DFT-HSE06 gives brucite Mg(OH)$_{2}$ (P$\bar{3}$m1) (remark: the highest of several in any direction) a LO phonon frequency at Γ of 3922 cm^-1. HSE06+D3 gives Cr2O3 (R-3c) a calculated band gap of 4.57 eV. In the lab, it shows a band gap of 3.3 eV (crystalline). DFT-r2SCAN predicts that AlO(OH) (Pmn21) has an E$_{f}$ of -2.48 eV atom⁻¹. When AlO(OH) (boehmite, Cmcm) is measured, the formation enthalpy is -987.4 kJ/mol (298 K). r2SCANh gives Ba$_{3}$Ho$_{2}$P$_{4}$S$_{16}$ (Pbcn) (r²SCAN-relaxed geometry) (remark: 4f levels left out) a calculated minimum direct energy gap of 3.39 eV. r2SCAN0 predicts that wurtzite ZnO (P63mc) has a polycrystalline shear modulus G of 46.8 GPa, an isotropic modulus of elasticity E of 128 GPa, an isotropic transverse contraction ratio of 0.366, a stiffness matrix element C11 of 227 GPa, a stiffness matrix element C12 of 136 GPa and a stiffness matrix element C13 of 119 GPa. When it is measured, the shear modulus is 47 GPa, the Young's modulus is 129 GPa (approximate, value used for microwire), the Poisson's ratio is 0.356 (wurtzite, single crystal, average computed from measured stiffnesses), the C11 is 209 GPa (zincite, single crystal, 298 K), the C12 is 121.1 GPa (zincite, single crystal, 298 K) and the C13 is 104.6 GPa (single crystal). vdW-DF3-opt2 predicts that double hexagonal close-packed La has a stiffness matrix element C33 of 59.1 GPa, a stiffness matrix element C44 of 15.7 GPa and a stiffness matrix element C66 of 17.1 GPa. revPBE gives chlorargyrite (AgCl) a polycrystalline shear modulus G of 5.01 GPa, an isotropic modulus of elasticity E of 14.3 GPa, an isotropic transverse contraction ratio of 0.427, a stiffness matrix element C11 of 36.7 GPa, a stiffness matrix element C12 of 30.5 GPa and a stiffness matrix element C13 of 30.5 GPa. Experiment gives AgCl (Fm-3m) a shear modulus of 8.03 GPa (isotropic average of measured elastic constants), a Young's modulus of 19.98 GPa (face centered cubic), a Poisson's ratio of 0.4 (face centered cubic), a C11 of 60 GPa (single crystal, 298 K) and a C12 of 36.2 GPa (NaCl type, single crystal, 298 K). PBE+U predicts that kamiokite (Fe$_{2}$Mo$_{3}$O$_{8}$) (remark: in its own antiferromagnetic order) has a total magnetic moment per atom of 0.00 μ_B/atom.